Calculated properties

CoNi2Si6 (space group Immm) (+1% uniaxial strain along [010]) was studied in PET-MAD-S 1.6 (machine-learned potential), where its strain energy equals 0.704 meV per atom and its axial stress under uniaxial loading (tensile positive) equals 1.753 GPa.
BaPbHf2O6 (space group P4/mmm) (-1.5% biaxial strain in the (001) plane) was studied in HSE06@PBE, where its calculated minimum vertical band gap equals 4.857 eV.
A freestanding sheet of Pd2SeTe was studied in GGA-PBEsol, where its electronic density of states near the Fermi level (within about 0.2 eV) equals 1.015 states/eV per atom and its mean 2D Young's modulus equals 22.21 N/m.
Al3LuO6 (space group R3) (fixed GaAl3O6 cell) was studied in GGA-PBEsol (remark: without LO-TO splitting), where its highest phonon wavenumber at q = 0 (without LO–TO splitting) equals 817 cm^-1.
Within GLLB-SC, Cu2AuI3 (space group P3m1) (uniaxial [11-20] strain of -2.4%) is found to have a me* of 0.14 m_e.
Within PET-OMat-S (machine-learned potential), Pd4LaGd (space group F-43m) is found to have a lowest zone-center optical phonon frequency (negative if imaginary) of 35.25 cm^-1.
Within optB88-vdW, Ti2NbTa3C6 (space group C2) (pressure: 5 GPa) is found to have a volume per atom of 10.7 Å³ per atom.
Within GGA-PBEsol, MgZnPI (space group P3m1) (+0.8% biaxial strain in the (0001) plane) is found to have a strain energy of 0.970 meV per atom and a direction-averaged in-plane stress σip (positive for tension) of 0.758 GPa.
HfW3S4O4 (space group Cmmm) (-1.5% biaxial strain in the (001) plane) was studied in optB88-vdW, where its electronic density of states near the Fermi level (within about 0.4 eV) equals 0.429 states/eV per atom.
A freestanding sheet of GeC (uniaxially strained by +0.8% along a shortest lattice vector) was studied in GFN1-xTB (tight binding), where its lowest zone-center optical phonon frequency (negative if imaginary) equals 226.5 cm^-1.
Within GGA-PBEsol, MnVSr2O6 (space group P4/mmm) is found to have a ΔEf of -2.66 eV/atom.
Within r2SCAN+rVV10, CSi11 (space group C2) is found to have a volume per atom of 18.0 Å³ per atom.
Within LDA, MoSSe (space group P-6m2) (uniaxial [1-100] strain of -2.4%) is found to have a lowest zone-center optical phonon frequency (negative if imaginary) of 32.14 cm^-1.
NbTiPb2O6 (space group P4/mmm) (pressure: 5 GPa) was studied in PET-OMAD-S (machine-learned potential), where its volume per atom equals 12.3 Å³ per atom.
Within HSE, a freestanding sheet of GaInSSe (+1.5% equibiaxial in-plane strain) is found to have a calculated band-gap energy of 2.44 eV.
GaIn3Se2S2 (space group P3m1) (biaxially strained by +1.5% in the (0001) plane) was studied in PBE+D3(BJ), where its me* equals 0.08 m_e.
In6SbBi5 (space group Pmm2) (biaxially strained by -1% in the (001) plane) was studied in GGA-PBE, where its length of lattice vector a equals 4.928 Å, its length of lattice vector b equals 14.78 Å, its lattice constant c equals 5.062 Å, its mass density equals 8.359 g/cm³, its average nearest-neighbor distance equals 3.116 Å and its minimum distance from In to its nearest neighbors equals 3.066 Å.
Experimentally, unstrained InPS4 (I-4) has a volume of 23.87 Å³/atom (diffraction). InPS4 (space group I-4) (biaxially strained by +0.75% in the (100) plane) was studied in r²SCAN, where its volume per atom equals 25.2 Å³ per atom.
Zr4HfN5 (space group I4/m) was studied in GGA-PBE, where its electronic density of states near the Fermi level (within about 0.2 eV) equals 0.349 states/eV per atom.
A freestanding sheet of As2Se3 was studied in LDA, where its calculated minimum vertical band gap equals 0.851 eV.
Within SevenNet-0 (machine-learned potential), VNbTi2O8 (space group Pmmm) (biaxially strained by -2% in the (100) plane) is found to have a strain energy of 7.686 meV per atom and a direction-averaged in-plane stress σip (positive for tension) of -5.563 GPa.
When TaC (Fm-3m) is measured, the volume is 11.04 Å³/atom (diffraction). cubic TaC was studied in MS2, where its volume per atom equals 11.0 Å³ per atom.
Within PW91, TaAlO4 (space group P-4m2) (pressure: 12 GPa) is found to have a calculated band-gap energy of 3.17 eV.
Experiment gives Pt (Fm-3m) a volume of 15.08 Å³/atom (diffraction). Within GFN1-xTB (tight binding), Pt (space group Im-3m) is found to have a volume per atom of 17.2 Å³ per atom.